Simulation summary

Mg2ZnCd2O5 (Cm)
functional: LDA
calculated band gap: 0.75 eV

SnGe (P63/mmc), (11-20) slab, 8.2-Å-thick slab
functional: PBE
mean nearest-neighbour (NN) spacing: 2.828 Å
z_max − z_min of the slab's atomic positions: 6.640 Å
shortest interatomic distance: 2.795 Å

FeSi-type CoGe
functional: PBE
a-axis lattice constant: 4.639 Å
ρ_calc: 8.755 g/cm3
mean nearest-neighbour (NN) spacing: 2.382 Å
shortest interatomic distance: 2.382 Å
experiment: a = 4.637 Å (cubic B20 (FeSi type), powder, earlier published value); CoGe (Ni3Sn4 type, C2/m): density 8.24 g/cm³ (pycnometric)

HgCd3Se4 (P-43m)
functional: PBEsol
remark: doubtful: it includes the strain energy of another functional's geometry
mixing energy relative to HgSe and CdSe in the F-43m structure: 3.409 meV per atom

zincblende AlAs (F-43m), (110) slab, 22.3-Å-thick slab
functional: PBEsol+D3(BJ)-ATM
specific surface energy: 1.06 J/m2

VTi4CN4 (Immm), (001) slab, 14.9-Å-thick slab
functional: PBE
work function: 3.30 eV

Al2PAs (P3m1), (11-20) slab, 5.9-Å-thick slab
functional: LDA
VBM depth below vacuum: 5.66 eV

MnTiPt2Mg2O8 (C2/m)
functional: PBEsol
calculated band gap: 0.00 eV

AlTi (Pmmm), (110) slab, 9.5-Å-thick slab
functional: AM05
calculated band gap: 0.00 eV
experiment: bulk AlTi (P4/mmm): band gap 0 eV (metallic, no gap)

Ge-I, (311) slab, slab thickness 3.5 Å, H-passivated
functional: PBE
CBM depth below vacuum: 3.11 eV

Al3PAs2 (Cc), neutral As vacancy (site 1 of 2), 36-atom cell
functional: PBEsol
remark: doubtful: the moment doesn't fit the electron count, so bands are partly filled on this k-mesh
total spin magnetic moment of the cell: 0.549 Bohr magnetons
maximum site-projected spin moment: 0.035 Bohr magnetons

CoFeB2 (Pmc21)
functional: PBEsol
net magnetic moment μ: 0.25 μB/atom

delta-Ni2Al3, (10-10) slab, 10.5-Å-thick slab
functional: PBE
work function: 4.60 eV

Ca2N, (11-20) slab, thickness ~9 Å, Sr replacing the outermost Ca atoms
functional: PBE
density of electronic states g(E) within roughly 0.2 eV on either side of the Fermi level: 0.387 states/eV per atom

MoTaC2 (P-6m2)
functional: LDA
enthalpy of formation: -0.24 eV/atom

Sb4S3Te3 (Cm), 2D slab, 2-layer stack
functional: PBE+D3(BJ)
mean nearest-neighbour (NN) spacing: 2.802 Å
out-of-plane distance between the outermost atoms: 16.95 Å
average layer spacing d_avg: 9.698 Å

In2O3 (C2/m), (001) slab, 6.6-Å-thick slab
functional: vdW-DF2
CBM depth below vacuum: 6.10 eV
experiment: In2O3 (Ia-3): electron affinity 4.5 eV

MgCaF4 (Pmmn)
functional: HSE06
calculated band gap: 8.54 eV

MoWS2Se2 (P-6m2), gallium substitutional on tungsten (Ga_{W}), site fraction 1/4
functional: LDA
remark: doubtful: the moment doesn't fit the electron count, so bands are partly filled on this k-mesh
calculated gap between the highest occupied and lowest unoccupied levels: 0.000 eV

Cu2AgLi2Cl5 (C2/m)
functional: PBE
remark: doubtful: the cell and its end members may not have kept one structure
mixing energy relative to Ag3Cu2Cl5 and Li3Cu2Cl5 in the C2/m structure: 10.24 meV per atom

B6P5N (Cm), Hg substituting for B (site 4 of 4), 1 in 24
functional: LDA
remark: doubtful: the moment doesn't fit the electron count, so bands are partly filled on this k-mesh
total spin magnetic moment of the cell: 0.540 Bohr magnetons
maximum site-projected spin moment: 0.062 Bohr magnetons

ilmenite-type TiZnO3
functional: TPSS
calculated band gap: 3.16 eV
experiment: band gap 3.1 eV

orthorhombic MgSiN2, (010) slab, 9.7-Å-thick slab
functional: r2SCAN
specific surface energy: 2.19 J/m2

ScGe2SbSe5 (P3m1)
functional: rev-vdW-DF2
a-axis lattice constant: 3.961 Å
c-axis lattice parameter: 15.98 Å
ρ_calc: 5.406 g/cm3
mean nearest-neighbour (NN) spacing: 2.744 Å
average layer spacing d_avg: 15.98 Å